formula; space group; system; theory; remark; result; lab value
rhombohedral Sc2InGaSe6; R3; biaxially strained by +2% in the (0001) plane, cell otherwise fixed; SevenNet-0 (machine-learned potential); -; "strain energy 8.147 meV atom⁻¹; average in-plane normal stress (+ tensile, − compressive) 2.560 GPa"; -
trigonal In2AlP2As; P3m1; -; DFT (r2SCAN); -; directionally averaged hole effective mass (harmonic mean) 0.194 m₀; -
tetragonal ordered K0.4Na0.6F; I4/mmm; -; DFT-PBE; -; me* 0.58 m₀; -
hexagonal PtAu; P-6m2; biaxial ε∥ = +0.75%, (0001) plane; DFT-PBEsol; -; strain along the (0001) plane normal -0.752 %; -
rhombohedral LiNO3; R3m; -; PBE0@PBE; -; calculated direct band gap 5.400 eV; -
Ru3Co2Ni; P-3m1; -; DFT-PBEsol; -; magnetic moment per atom 0.49 μ_B/atom; -
MgMnSc4Se8; F-43m; -; DFT-PBEsol; -; magnetic moment per atom 0.36 μ_B/atom; -
trigonal PtSeS; P3m1; biaxial ε∥ = +1.5%, (0001) plane; r2SCAN+D3(BJ); doubtful: the gap is so narrow that the bands may be crossed or inverted; calculated direct band gap 0.632 eV; -
EuCu5Ni4Sn4; I4/mcm; -; PBE+U; -; average volume per atom 16.4 Å³/atom; -
AgCuAu2Sn2; Cmcm; -; DFT (r2SCAN); -; average volume per atom 19.2 Å³/atom; -
cubic CoRu; Pm-3m; -; DFT-PBEsol; -; magnetic moment per atom 0.76 μ_B/atom; -
monoclinic CrMnV2O8; C2/m; biaxial ε∥ = +0.5%, (001) plane; DFT (LDA); -; "maximum first-shell bond length around chromium 1.948 Å; strain along the (001) plane normal -0.541 %"; -
rhombohedral In3Ga4As7; R3m; -; DFT (LDA); -; average volume per atom 24.5 Å³/atom; -
monoclinic Pd3NiGeSi3; Pm; -; DFT (LDA); doubtful: it includes the strain energy of another functional's geometry; formation energy -0.56 eV/atom; -
GeSb2STe3; -; 2D form, uniaxial strain εyy = -3%, y in-plane and ⊥ shortest lattice vector; DFT-PBEsol; doubtful; E_vac − E_CBM 4.53 eV; -
monoclinic Pb3Ge5; Pm; -; DFT (r2SCAN); -; formation energy 0.25 eV/atom; -
monoclinic CdZnW2O8; P2; ε = +2.4% along [100], all other strain components zero; DFT-PBEsol; doubtful; me* 1.78 m₀; -
MgCu2; Fd-3m; -; DFT-PBE; -; average volume per atom 14.7 Å³/atom; volume = 14.42 Å³/atom (diffraction)
tetragonal ordered Ba0.5Sr0.5H2; P4/mmm; -; PET-MAD-S 1.6 (machine-learned potential); -; formation energy -0.62 eV/atom; -
Co2PtPd5; P4/mmm; -; PET-OMat-S (machine-learned potential); -; minimum optical phonon frequency ω_min at the Γ point (imaginary modes negative) 97.55 cm^-1; -
tetragonal Ga2Ir; P4/mmm; fixed Ga2Cu cell; WC; -; calculated band-gap energy 0.00 eV; -
hexagonal Pt6PbSi2; P-62m; -; PET-OMAD-S (machine-learned potential); without LO-TO splitting; highest phonon wavenumber at q = 0 (without LO–TO splitting) 365 cm^-1; -
orthorhombic TiVSi2; Immm; -; DFT (r2SCAN); doubtful: it includes the strain energy of another functional's geometry; formation energy -0.42 eV/atom; -
monoclinic Mg3Zn3Al4N8; C2; -; DFT (r2SCAN); -; "a 10.75 Å; b lattice parameter 6.781 Å; lattice parameter c 5.508 Å; crystal density 4.045 g cm⁻³; average nearest-neighbor distance 1.940 Å; lattice parameter β (conventional cell) 91.46 deg"; -